{"formula": "TiOsTe", "sg": "F-43m, No. 216", "case": "on the lattice of TiFeTe", "xc": "PBEsol+DMFT", "maximum dynamically screened moment of a d shell in the paramagnetic state [Bohr magnetons]": 0.000, "max. d-shell μ_inst [Bohr magnetons]": 1.543}
{"formula": "tetradymite-type Hf2PTe2", "xc": "BEEF-vdW", "volume [Å³/atom]": 25.6}
{"formula": "CsRbMgCdP2", "sg": "Pmm2, No. 25", "xc": "DD-r²SCANH", "computed band gap [eV]": 1.95}
{"formula": "Rb2HgGeSe4", "sg": "I-4, No. 82", "xc": "r2SCAN meta-GGA", "conduction-band effective mass [mₑ]": 0.33}
{"formula": "Sc4PtAg3", "sg": "P4/mmm", "xc": "r2SCAN meta-GGA", "N(E) within ~0.2 eV of EF [states/eV per atom]": 0.711}
{"formula": "spinel cadmium aluminate", "case": "+4.5% shear strain between [110] and [001]", "xc": "r²SCAN+rVV10", "computed smallest direct gap [eV]": 3.184}
{"formula": "Ga4AlBN2As4", "sg": "Cm, No. 8", "xc": "r2SCAN meta-GGA", "average distance from Al to its 4 nearest neighbors [angstrom]": 2.371, "average distance from B to its 4 nearest neighbors [angstrom]": 2.126}
{"formula": "InNiSn", "sg": "P4/nmm, No. 129", "xc": "GGA-PBEsol", "remark": "without LO-TO splitting", "highest optical phonon frequency at Γ [cm^-1]": 190}
{"formula": "In5AlAs6", "sg": "P3m1, No. 156", "case": "-1.5% uniaxial strain along [1-100]", "xc": "r2SCAN meta-GGA", "E(ε) − E(0) [meV/atom]": 1.599, "uniaxial normal stress (compression negative) [GPa]": -1.234}
{"formula": "Pt2CuAl", "sg": "P4/mmm", "xc": "optB88-vdW", "volume [Å³/atom]": 14.3}
{"formula": "bcc tungsten", "case": "+0.5% uniaxial strain along [111]", "xc": "r²SCAN+rVV10", "in-plane ρλ product [10⁻¹⁶ Ω m²]": 8.659, "c-axis resistivity–mean free path product [10⁻¹⁶ Ω m²]": 8.700, "E(ε) − E(0) [meV/atom]": 0.335, "uniaxial normal stress (compression negative) [GPa]": 1.540}
{"formula": "Sc3N2S", "sg": "Immm, No. 71", "xc": "HSE06 hybrid DFT", "lowest zone-centre optic mode frequency (negative when imaginary) [cm^-1]": 140.4}
{"formula": "TaNi6Sn", "sg": "P4/mmm", "case": "-2% biaxial strain in the (110) plane", "xc": "EV93", "N(E) within ~0.2 eV of EF [states/eV per atom]": 0.553}
{"formula": "MgTiPtIr", "sg": "F-43m, No. 216", "xc": "r²SCAN+SOC", "N(E) within ~0.2 eV of EF [states/eV per atom]": 0.651, "avg. Fermi velocity vF [10⁵ m/s]": 4.108}
{"formula": "ordered Sn0.5Ge2.5Pb", "sg": "Cmm2, No. 35", "xc": "rVV10", "formation energy from the elements [eV/atom]": 0.18}
{"formula": "YZr5Al4", "sg": "P4/mmm, No. 123", "xc": "GGA-PBEsol", "shear modulus (VRH average) [GPa]": 44.64, "aggregate Young's modulus Y (VRH) [GPa]": 115.8, "elastic stiffness coefficient c11 [GPa]": 152.8, "elastic stiffness coefficient c12 [GPa]": 63.74, "elastic stiffness coefficient c13 [GPa]": 70.67, "elastic stiffness coefficient c33 [GPa]": 142.1}
{"formula": "TaTi3Mo4", "sg": "Pmmm, No. 47", "xc": "GGA-PBEsol", "computed band gap [eV]": 0.00}
{"formula": "In4AlPSb4", "sg": "R3m, No. 160", "xc": "r2SCAN meta-GGA", "lowest zone-centre optic mode frequency (negative when imaginary) [cm^-1]": 28.42}
{"formula": "1T-vanadium ditelluride", "xc": "HSE06+D3(BJ)", "volume [Å³/atom]": 23.9, "measured": "VTe2 (C2/m): volume 24.47 Å³/atom (diffraction)"}
{"formula": "BiSbSe2Te", "sg": "P21/m, No. 11", "case": "at 2 GPa", "xc": "BEEF-vdW", "computed band gap [eV]": 0.45, "measured": "BiSbSe2Te (alloy, R-3m) at ambient pressure: band gap 0.16 eV (300 K, onset of infrared transmittance)"}
{"formula": "thortveitite (scandium disilicate)", "sg": "C2/m, No. 12", "case": "-2.4% biaxial strain in the (001) plane", "xc": "r2SCAN meta-GGA", "computed smallest direct gap [eV]": 5.176}
{"formula": "Ge5S2Se2Te", "sg": "R3m, No. 160", "xc": "GGA-PBEsol", "Debye temperature from elastic wave velocities [K]": 280.3}
{"formula": "CuAl3Sb2Te2", "sg": "P-4m2, No. 115", "xc": "r2SCAN meta-GGA", "remark": "doubtful", "conduction-band effective mass [mₑ]": 0.21}
{"formula": "ordered SnS1.5Te0.5", "sg": "P-3m1, No. 164", "case": "-0.5% biaxial strain in the (0001) plane", "xc": "rVV10", "E(ε) − E(0) [meV/atom]": 0.426, "average in-plane stress (tensile positive) [GPa]": -0.527}
{"formula": "Hf3ZrTa2N6", "sg": "C2", "xc": "PET-OMAD-S (machine-learned potential)", "highest Gamma-point phonon wavenumber of the calculated cell [cm^-1]": 588.5}
{"formula": "Sn2Pt2S2Te5Se", "sg": "Cm", "xc": "r2SCAN meta-GGA", "remark": "doubtful: it relaxed to a cell whose proportions differ from the given one's by over 8%", "Debye temperature from elastic wave velocities [K]": 166.4}
{"formula": "NbV2", "sg": "I41/amd, No. 141", "xc": "GGA-PBEsol", "volume [Å³/atom]": 14.7}
{"formula": "Hf2CrN3", "sg": "Immm, No. 71", "xc": "AM05", "remark": "doubtful: it includes the strain energy of another functional's geometry", "formation energy from the elements [eV/atom]": -1.37}
{"formula": "In8P4As3Sb", "sg": "P3m1", "xc": "r2SCAN meta-GGA", "volume [Å³/atom]": 27.9}
{"formula": "RbAgAu2Se2", "sg": "C2/m, No. 12", "case": "on the lattice of CsAgAu2Se2", "xc": "HSE06 hybrid DFT", "computed smallest direct gap [eV]": 2.727}
{"formula": "RbNa2F3", "sg": "Immm, No. 71", "xc": "HISS", "computed smallest direct gap [eV]": 8.873}
{"formula": "Cs2KTlF4", "sg": "Cm, No. 8", "xc": "GGA-PBEsol", "static dielectric constant": 10.1}